Calculated properties

HfZrNb4N6 (space group C2/m)
functional: PET-OMat-S (machine-learned potential)
remark: without LO-TO splitting
highest zone-center phonon frequency: 609 cm⁻¹

MoSeTe, two-dimensional (2D) nanosheet, ε_biax = -0.75% in plane
functional: AM05
remark: doubtful
ionization potential: 4.79 eV

rhombohedral CuBiNCl (space group R3m, no. 160)
functional: LDA
formation energy: -0.02 eV per atom

monoclinic ordered RuGe0.5Si0.5 (space group P21, no. 4), in the Ni2GeSi lattice
functional: HSEsol
remark: doubtful: the step to a band edge, which was taken from another method's bands, may not hold here
calculated band gap: 0.46 eV
observed: unstrained RuGe0.5Si0.5 (alloy, P213): band gap = 0.2 eV (electrical transport)

trigonal InAl5P6 (space group P3m1, no. 156)
functional: PET-OMAD-S+D3(BJ) (machine-learned potential)
lowest optical phonon at the zone centre (negative if imaginary): 43.69 cm⁻¹

rhombohedral Sc2InAl2N5 (space group R-3m, no. 166), (11-20)-plane biaxial strain: -3.6%, cell clamped out of plane
functional: GGA-PBE
remark: doubtful
mean electron effective mass: 0.41 electron masses

tetragonal La2AgInSb4 (space group P-4m2, no. 115), at 1.5 GPa
functional: PET-MAD-S 1.6 (machine-learned potential)
volume: 27.3 Å³ per atom

tetragonal BaCaTi2O6 (space group P4mm, no. 99)
functional: PW91
formation energy: -3.36 eV per atom